First-principles data

V4CaO10 (space group No. 25) / r²SCAN+U / calculated E_g^dir 0.36 eV
MgSb2I2 (space group P-3m1) / HSE06 / calculated E_g^dir 2.06 eV
Ir2ZnSe4 (space group No. 227) / HSE06 / calculated E_g^dir 1.69 eV
InS (space group No. 58) / HSE06 / calculated E_g^dir 2.54 eV; vs measured: smallest direct gap = 2.45 eV (single crystal, 290 K, electroreflectance)
Nd2LiHO3 (space group No. 71) / HSE06 (remark: 4f levels left out) / calculated E_g^dir 4.15 eV
SrCa3Al6O12 (space group R3m) / r2SCAN / calculated E_g^dir 1.42 eV
GaAl3Sb4 (space group I-42m) / HSE06 / calculated E_g^dir 1.66 eV
MoMg3N4 (space group No. 215) / HSE06 / calculated E_g^dir 3.92 eV / bandgap calculated with spin–orbit coupling (SOC) 3.60 eV